Computed values

cubic BaPbO₃ [Pm-3m]; DFT (LDA) (remark: doubtful); density of states N(E) averaged over approximately EF ± 0.4 eV 0.096 states/eV per atom
ordered Sn₀.₂Ge₀.₈Te [Cm]; SevenNet-l3i5 (machine-learned potential); bulk modulus K 29 GPa
Sc₅InO₉ [Cm]; DFT-PBEsol (remark: doubtful); me* 1.12 mₑ
Ti₂Ni₂GeSi [Pmn2₁]; DFT (LDA); unit cell dimension a 3.634 Å; b-axis lattice constant 6.096 Å; unit cell dimension c 6.952 Å; mass per unit volume 6.767 g/cm³; mean nearest-neighbour distance 2.376 Å; shortest interatomic distance 2.277 Å
FeB-type YNi; DFT-PBEsol; unit cell dimension a 7.064 Å; b-axis lattice constant 4.058 Å; unit cell dimension c 5.406 Å; mass per unit volume 6.327 g/cm³; mean nearest-neighbour distance 2.655 Å; shortest interatomic distance 2.471 Å; vs expt.: a = 7.156, b = 4.124, c = 5.515 Å (diffraction, on the paper's own axes)
InGa2AlO6 [R3], Cd substituting for Al, 1 in 4; DFT-PBE; net spin magnetisation per cell 0.999 μB; maximum local spin moment 0.119 μB
HgZnSSe [R3m]; DFT-PBEsol (remark: doubtful: the gap is so narrow that the bands may be inverted); hole effective mass (harmonic mean over directions) 0.079 mₑ
YSc₄N₅ (001) [I4/m], 4.6 Å film; DFT-r2SCAN; theoretical band gap Eg 0.98 eV
K₃NbO₈ [I-42m]; DFT-PBEsol; theoretical largest spacing between adjacent energy levels near the Fermi level 2.814 eV; theoretical energy gap between occupied and unoccupied states 2.814 eV
CdInAlS₄ [R3m]; r²SCAN+D3(BJ) (remark: doubtful: it includes the strain energy of another functional's geometry); ΔHf -0.94 eV per atom
half-Heusler LiZnN, Mg replacing Li (MgLi), 1 in 16; PBE+D3(BJ) (remark: doubtful: it includes the strain energy of another functional's geometry); energy of substitution 1.29 eV
NbGeSb [P4/nmm]; DFT-PBEsol; cell volume per atom 18.7 Å^3/atom